Calculated properties

We ran PBE on orthorhombic ordered Mg0.25Zn0.75O in No. 38 (under uniaxial strain of -1% in the [010] direction) and found that its theoretical bandgap is 1.29 eV. When Mg0.25Zn0.75O (alloy, wurtzite, P63mc) is measured, the band gap is 3.8 eV (film, 300 K, optical absorption). When trigonal NbMo3C2N2 in No. 156 is calculated with PBE, the elastic constant C33 is 742.5 GPa, the elastic constant C44 is 231.3 GPa, the polycrystalline Poisson's ratio ν (Hill average) is 0.227, the longitudinal wave velocity of the polycrystalline aggregate is 8.534 km s⁻¹, the polycrystalline transverse sound velocity is 5.069 km s⁻¹ and the elastic Debye temperature θD is 763.0 K.